DFT results

- 2H-GaS, free-standing 2D crystal, 2-layer stack: PBE+D3(BJ) ionization energy 5.94 eV; vs measured: GaS (P63/mmc): ionisation energy 6.5 eV
- ScTaO4(110) (I41md), d_slab = 7.1 Å: GGA-PBEsol ionization energy 7.67 eV
- InGa5Se4S2 (Cm), free-standing 2D crystal, layer number N = 1: PBE+D3(BJ) (remark: doubtful) ionization energy 5.94 eV
- HfTiO4, (100) film, about 8 Å thick, with S for the outermost O: HSE ionization energy 8.22 eV
- h-GaTe, free-standing 2D crystal, 2-layer stack: r2SCAN+D3(BJ) ionization energy 5.12 eV; vs measured: GaTe (C2/m): ionisation energy 4.95 eV
- LiLa2TaO6 (P21/c), (010) surface, 8.6 Å film: GGA-PBEsol ionization energy 5.49 eV
- 4H-GaSe, free-standing 2D crystal, 2-layer stack: r2SCAN+D3(BJ) ionization energy 5.71 eV; vs measured: GaSe (P-6m2): ionisation energy 5.4 eV (ultraviolet photoemission in ultrahigh vacuum)
- YAgTe2(100) (P-421m), d_slab = 13.8 Å: LDA ionization energy 5.42 eV